hexagonal TiGe (No. 194) / LDA / crystal density: 4.939 g/cm³ / average nearest-neighbor distance: 2.479 angstrom / lattice constant a: 4.344 angstrom / c: 4.959 angstrom / ⟨d⟩ from the Ti site to its 4 NNs: 2.494 angstrom; vs measured: TiGe (orthorhombic, Pmm2): density 5.86 g/cm³
rhombohedral Al₂S₃ (No. 167) / PBEsol / crystal density: 2.909 g/cm³ / average nearest-neighbor distance: 2.374 angstrom / lattice constant a: 6.031 angstrom / c: 16.32 angstrom / ⟨d⟩ from the Al site to its 6 NNs: 2.411 angstrom; vs measured: density 2.36 g/cm³ (γ)
cubic BaTiS₃ (No. 221) / PBEsol / crystal density: 4.316 g/cm³ / average nearest-neighbor distance: 2.580 angstrom / lattice constant a: 4.766 angstrom / closest interatomic contact involving titanium: 2.383 angstrom
hexagonal Ca₃BAsO₃ (No. 194) / PBE / crystal density: 3.058 g/cm³ / average nearest-neighbor distance: 1.979 angstrom / lattice constant a: 5.114 angstrom / c: 12.18 angstrom / mean distance between the Ca site and its first-shell neighbors: 2.459 angstrom
NbW3Se8 (P-6m2) / PBE+D3(BJ) / crystal density: 8.769 g/cm³ / average nearest-neighbor distance: 2.548 angstrom / lattice constant a: 3.313 angstrom / c: 25.42 angstrom / ⟨d⟩ from the W site to its 6 NNs: 2.540 angstrom
rhombohedral Pb₆MgSe₇ (No. 166) / PBEsol / crystal density: 7.924 g/cm³ / average nearest-neighbor distance: 2.991 angstrom / lattice constant a: 4.248 angstrom / c: 73.22 angstrom / ⟨d⟩ from the Mg site to its 6 NNs: 2.827 angstrom
cubic perovskite CsCdBr₃ / r²SCAN / crystal density: 4.713 g/cm³ / average nearest-neighbor distance: 3.004 angstrom / lattice constant a: 5.549 angstrom / ⟨d⟩ from the Cd site to its 6 NNs: 2.775 angstrom; vs measured: a = 5.33 Å (diffraction); CsCdBr3 (hexagonal, P63/mmc): density 4.77 g/cm³
CdGeCO (P3m1) / r²SCAN / crystal density: 5.793 g/cm³ / average nearest-neighbor distance: 2.016 angstrom / lattice constant a: 3.533 angstrom / c: 5.650 angstrom / ⟨d⟩ from the Cd site to its 4 NNs: 2.230 angstrom
Co4GeSi (R-3m) / PBEsol / crystal density: 7.579 g/cm³ / average nearest-neighbor distance: 2.256 angstrom / lattice constant a: 3.738 angstrom / c: 18.28 angstrom / ⟨d⟩ from the Co site to its 10 NNs: 2.501 angstrom
HfSnNO (R3m) / PBEsol / crystal density: 8.679 g/cm³ / average nearest-neighbor distance: 2.259 angstrom / lattice constant a: 3.204 angstrom / c: 21.12 angstrom / ⟨d⟩ from the Sn site to its 3 NNs: 2.664 angstrom
cubic Ta₄Al₃Ru (No. 229) / PBEsol / crystal density: 11.73 g/cm³ / average nearest-neighbor distance: 2.751 angstrom / lattice constant a: 6.353 angstrom / ⟨d⟩ from the Ta site to its 8 NNs: 2.751 angstrom
tetragonal Cu₃Co₂Ni₃ (No. 115) / PBEsol / crystal density: 9.324 g/cm³ / average nearest-neighbor distance: 2.466 angstrom / lattice constant a: 3.511 angstrom / c: 7.000 angstrom / ⟨d⟩ from the Cu site to its 12 NNs: 2.484 angstrom